First-principles data

r²SCAN predicts that the (112) facet of PtSi2Zr2 (space group No. 12) has a surface formation energy of 1.9 J m⁻².

r²SCAN gives the (20-1) facet of Ag4Al7Ca3 (space group No. 12) a surface formation energy of 1.0 J m⁻².

HSE06 with spin-orbit coupling where it matters, averaged at 300 K, over all directions gives AgCd2InS4 (space group No. 8) a direction-averaged hole mass from HSE06 of 0.87 m_0.

r²SCAN predicts that benitoite-type BaO9Si4 has a LTC in the direction of easiest heat flow at 300 K from the phonon Boltzmann equation at the r2SCAN level of 8.90 W m⁻¹ K⁻¹.

r²SCAN+rVV10 gives S4Sb2Sr3Te2 (space group No. 166) an elastic shear modulus of 24 GPa and a Young's modulus E of 60 GPa.

r²SCAN gives CaCuP (space group No. 194) a mass density of 4.08 g/cm³, a signed distance to the hull of all other phases (positive above) of -133 meV/atom, a cohesive energy Ec of 4.13 eV per atom and an electronic DOS g(EF) of 0.04 per eV per atom.

r²SCAN gives CaGa2Te4 (space group No. 97) a mass density of 5.16 g/cm³, a signed distance to the hull of all other phases (positive above) of 47 meV/atom and a cohesive energy Ec of 3.20 eV per atom.

HSE gives antifluorite Li2O a theoretical VBM–CBM gap of 6.7 eV. As measured, it has an optical gap of 6.6 eV (optical absorption).

r²SCAN+rVV10 predicts that Te4V2Zr (space group No. 12) has an energy width of the hyperbolic regime of 0.00 eV, a CIE 1976 a,b chroma of 5, a L* of 66, an a* (redness/greenness) of 0.00, a CIE 1976 colour parameter b* of -5 and a fraction of incident solar radiation absorbed by a flat surface of 61 %.

the Boltzmann equation for a metal (r²SCAN, scaled by Ziman's formula, with PBEsol's spin-orbit correction) gives Ga2ScTe4 (space group No. 166) a ρph(77 K) from Ziman's resistivity formula of 28.78 μΩ-cm.

HSE predicts that Ca2O8Zr3 (space group No. 12) has a theoretical minimum direct band gap of 5.50 eV.

r²SCAN predicts that CePd2Ga3 (space group P6/mmm) has an average volume per atom of 18 Å3/atom. In the lab, it shows a volume of 17.88 Å³/atom (diffraction).

r²SCAN gives stannite Cu2GeS4Zn (space group No. 121) an elastic shear modulus of 37 GPa and a Young's modulus E of 97 GPa.

r²SCAN+rVV10 gives the (111) facet of GaPrTe2 (space group No. 63) a surface formation energy of 0.6 J m⁻².

r²SCAN predicts that ScNb2O6 (space group P21/c) has an elastic shear modulus of 95 GPa and a Young's modulus E of 247 GPa.

HSE06, on the structure from r²SCAN gives Ca3O9Ru2 (space group No. 2) an electronic contribution to the relative permittivity at the HSE06 level of 4.45.

RPBE against the same mixture relaxed again gives chalcopyrite As2GeMg (compare: mixture) a ΔE_RPBE vs. competing-phase mixture of 32 meV/atom.

r²SCAN predicts that the (111) facet of NTa3Zn2 (space group No. 213) has a surface formation energy of 2.6 J m⁻².

AMSET without the carriers' screening of phonons (r²SCAN's bands fitted to HSE06's, with spin-orbit coupling) gives SSiTe (space group No. 14) a Seebeck coefficient calculated with AMSET at 600 K and a hole concentration of 10¹⁹ cm⁻³ of 554 uV/K, a Fröhlich scattering rate for holes in the pristine material at 600 K of 171.1 per ps and a polar optical phonon (POP) fraction of intrinsic hole scattering at 600 K of 62 %.

HSE gives P2Sn2Sr (space group No. 166) a theoretical VBM–CBM gap of 0.1 eV.

r²SCAN gives Ge2O6Zr (space group No. 162) a lattice thermal conductivity along the a axis at 300 K from the Boltzmann transport equation with r2SCAN of 17.77 W m⁻¹ K⁻¹, a lattice contribution to the thermal conductivity along b at 300 K (Boltzmann transport, r2SCAN meta-GGA) of 17.77 W m⁻¹ K⁻¹, a c-axis lattice thermal conductivity at 300 K from the Boltzmann transport equation with r2SCAN of 15.95 W m⁻¹ K⁻¹, a phonon mean free path at 50% cumulative lattice thermal conductivity at 300 K (BTE, r2SCAN) of 54.2 nm, an isotopically pure average lattice thermal conductivity at 300 K (r2SCAN, BTE) of 17.59 W m⁻¹ K⁻¹ and a fractional four-phonon contribution to the inverse lifetime of heat-carrying phonons at 300 K from Boltzmann transport theory at the r2SCAN level of 2.3 %.

r²SCAN predicts that the (001) facet of La3Mn4Sn4 (space group No. 71) has a surface formation energy of 1.1 J m⁻².

r²SCAN, Reuss's bound at 300 K predicts that FeB-type SiTi has a bulk modulus in the Reuss approximation at T = 300 K from the r2SCAN meta-GGA of 148.1 GPa.

r²SCAN+rVV10 predicts that Ga4Te3 (space group No. 58) has a mass density of 5.95 g/cm³, a signed distance to the hull of all other phases (positive above) of 85 meV/atom and a cohesive energy Ec of 3.08 eV per atom.

r²SCAN+rVV10 gives the (01-15) facet of CN3Zr6 (space group No. 146) a surface formation energy of 2.5 J m⁻².

r²SCAN gives wurtzite SZn (space group No. 186) an average volume per atom of 20 Å3/atom. Measurements on it find a volume of 19.81 Å³/atom (diffraction).

r²SCAN predicts that the (001) surface of TlLaF4 (space group Pnma) has a surface formation energy of 0.2 J m⁻².

r²SCAN gives Cu3La (space group No. 62) a mass density of 7.80 g/cm³, a signed distance to the hull of all other phases (positive above) of 23 meV/atom, a cohesive energy Ec of 4.05 eV per atom and an electronic DOS g(EF) of 0.45 per eV per atom.

Boltzmann equation in r²SCAN, with Sr's mass set to 137.3 predicts that scheelite-type MoO4Sr (temperature: 300, mass of: Sr, mass: 137.3) has an average lattice thermal conductivity at 300 K (BTE, r2SCAN) with the atomic mass of one element changed of 3.60 W m⁻¹ K⁻¹, a largest principal value of the r2SCAN BTE lattice thermal conductivity tensor at 300 K with the mass of one element artificially altered of 3.75 W m⁻¹ K⁻¹, a minimum over directions of the lattice thermal conductivity κl at 300 K from r2SCAN Boltzmann transport with mass substitution on one element of 3.28 W m⁻¹ K⁻¹, a lattice thermal conductivity anisotropy κ_max/κ_min at 300 K with one element's mass changed (BTE, r2SCAN) of 1.14, a r2SCAN BTE isotope-pure κph at T = 300 K, averaged over directions, with one element assigned a different mass of 3.64 W m⁻¹ K⁻¹ and an average frequency-normalised phonon broadening at 300 K from Boltzmann transport in r2SCAN with a modified mass for one element of 2.11 %.

strained cells' stresses (r²SCAN) predicts that spinel In2O4Zn has a P-wave modulus (AMSET input) of 243 GPa.

GGA-PBEsol predicts that Ga3Mg3Zn (space group No. 12) has a net magnetization of 0.0 μ_B/atom.

r²SCAN predicts that Al5O12Sc3 (space group No. 230) has an electronic part of the relative permittivity (εel) of 3.70, a min ω_opt(Γ) of 134 cm-1 and a top of the phonon spectrum at Γ with the LO–TO correction applied of 926 cm-1.